DFT results

| formula | space group | case | method | remark | calculated direct band gap [eV] | measured |
|---|---|---|---|---|---|---|
| Hg$_3$Se$_2$Br$_2$ | #12 | using the r2SCAN-rVV10 relaxed structure | PBE0 | - | 3.10 | band gap 2.22 eV (direct) |
| RbBa$_2$P$_5$O$_{15}$ | #7 | - | HSE06 hybrid DFT | - | 7.14 | - |
| platinum diarsenide (PtAs$_2$) | #205 | at the r2SCAN geometry | PBE0 | - | 1.95 | - |
| erbium aluminum garnet (Er$_3$Al$_5$O$_{12}$) | - | - | revPBE | 4f levels left out | 4.87 | - |
| M'-type yttrium orthotantalate | - | - | r2SCAN meta-GGA | - | 4.97 | YTaO4 (C2/c): optical gap 5.0 eV (single crystal, absorption edge from Tauc plots of polarized transmittance) |
| GdCd4O(BO3)3 | Cm | on the r2SCAN structure | B3LYP | - | 4.12 | - |
| CsCl-type thallous bromide | - | using the r2SCAN-rVV10 relaxed structure | evGW0 | - | 3.41 | smallest direct gap 3.05 eV (optical) |
| boron subphosphide (B$_6$P) | #166 | at the r2SCAN geometry | mBJ | - | 3.06 | - |
| α-FeP4 | P21/c | on the r2SCAN structure | r2SCAN0 | - | 2.96 | band gap 0.32 eV (monoclinic, 300 K, thermal gap, twice the resistivity activation energy, resistivity vs temperature) |
| K2NiF4-type Ba$_2$ZrS$_4$ | - | using the r2SCAN-rVV10 relaxed structure | PBE0 | - | 2.18 | - |
| beryllium aluminium silicate (Be$_3$Al$_2$Si$_6$O$_{18}$) | #192 | - | B3LYP | - | 7.57 | band gap 8.9 eV (single crystal, 300 K, estimate from VUV reflection and luminescence excitation spectra) |
| alpha-magnesium dihydride | #136 | at the r2SCAN geometry | LC-ωPBE | - | 10.98 | - |
| Cd2SiO4 | Fddd | - | HSE06 hybrid DFT | - | 3.32 | - |
| Tl$_2$Hg$_3$Se$_4$ | #15 | using the r2SCAN-rVV10 relaxed structure | CAM-B3LYP | - | 4.36 | optical gap 1.57 eV (at an unstated temperature) |
| YbTe | Fm-3m | - | HSE06 hybrid DFT | - | 1.76 | - |
| La$_4$InSbS$_9$ | #92 | - | HSEsol | - | 3.09 | optical gap 2.07 eV |
| chalcopyrite cadmium silicon diarsenide | - | - | AM05 | - | 0.64 | band gap 1.55 eV (chalcopyrite, at Γ) |
| Na$_2$In$_2$GeSe$_6$ | #9 | using the r2SCAN-rVV10 relaxed structure | r2SCAN0 | - | 3.28 | band gap 2.47 eV (monoclinic) |
| Ba$_2$GdInSe$_5$ | #36 | using the r2SCAN-rVV10 relaxed structure | PBEsol-1/2 | - | 2.10 | band gap 2.24 eV (diffuse reflectance) |
| vacancy-ordered double perovskite Rb2SnBr6 | Fm-3m | on the r2SCAN+rVV10 structure | G₀W₀@HSE06 | - | 3.73 | - |
| K$_3$NaSn$_3$Se$_8$ | #125 | - | HSE06 hybrid DFT | - | 2.48 | - |
| β-sodium disulphide | #194 | - | vdW-DF-cx | - | 1.26 | - |
| trigonal CsTa3O6(SeO3)2 | P-3m1 | - | HSEsol | - | 4.18 | - |
| Ag$_2$MoI$_4$O$_{14}$ | #15 | - | AM05 | - | 1.88 | - |